With LDA, we obtain for the (001) surface of MgO (Fm-3m) (10.5 Å film) an ionisation energy of 5.37 eV. When MgO (Fm-3m) is measured, the ionisation energy is 9.1 eV (UPS).
Calculations on the (001) surface plane of CaH4Rb2 (I4/mmm) (21.9 Å film) with PBEsol yield an ionisation energy of 4.02 eV.
Calculations on the (110) surface plane of sphalerite SeZn (10.0 Å film) with r²SCAN yield an ionisation energy of 5.96 eV. As measured, it has an ionisation energy of 6.82 eV ((110) face).
Calculations on the (100) surface of Ga2AlSbAs2 (Imm2) (8.3 Å film) with revTPSS yield an ionisation energy of 4.81 eV.
With MS2, we obtain for the (010) surface plane of AsIn3P2 (Imm2) (12.8 Å film) an ionisation energy of 5.20 eV.
Calculations on the (010) surface plane of AlAs3Ga2 (Imm2) (6.0 Å film) with HSE06@PBE yield an ionisation energy of 5.59 eV.
Calculations on the (010) surface plane of BaS2Sn (P21/c) (6.2 Å film) with PBE yield an ionisation energy of 3.94 eV.
Calculations on the (001) surface plane of NaCl-type CsI (7.6 Å film) with LDA yield an ionisation energy of 5.38 eV. In experiments on CsI (Pm-3m), the ionisation energy is 6.45 eV (photoelectric threshold).
With LDA, we obtain for the (11-20) surface plane of ordered Hg0.8Zn0.2Se0.2Te0.8 (R3m) (4.5 Å film) an ionisation energy of 5.29 eV.
Calculations on the (11-20) surface plane of ordered Hg0.5Zn0.5S (P3m1) (8.0 Å film) with HSE06@PBE yield an ionisation energy of 6.63 eV.
With PBEsol, we obtain for the (010) surface plane of ordered Sn0.5Ge0.5S0.5Te0.5 (Cm) (8.4 Å film) an ionisation energy of 4.78 eV.
With HSE06@PBE, we obtain for the (010) surface plane of PbS2Sn (Amm2) (4.1 Å film) an ionisation energy of 5.47 eV.